Computed values

[r²SCAN+D3(BJ)] Cs2NaAlBr5F (I4mm, No. 107): volume per atom = 29 Å^3/atom
[PET-OMAD-S (machine-learned potential)] LaAl (I4/mmm): volume per atom = 25 Å^3/atom
[SOGGA] Li3TaS4 (P-43m): volume per atom = 27 Å^3/atom
[HSE06] NiAlGe (F-43m, No. 216), at 12 gigapascals: volume per atom = 13 Å^3/atom
[Buckingham (force field)] brookite titanium dioxide (Pbca, No. 61), uniaxially strained by +0.8% along [001]: volume per atom = 11 Å^3/atom [lab value: unstrained TiO2 (Pbca): volume = 10.72 Å³/atom (diffraction)]
[rev-vdW-DF2] CuRhS2 (R-3m, No. 166): volume per atom = 18 Å^3/atom
[PET-MAD-S 1.6 (machine-learned potential)] anti-Ruddlesden–Popper Ca4As2O: volume per atom = 23 Å^3/atom
[MS0] Ba2SiGeO6 (Fm-3m): volume per atom = 12 Å^3/atom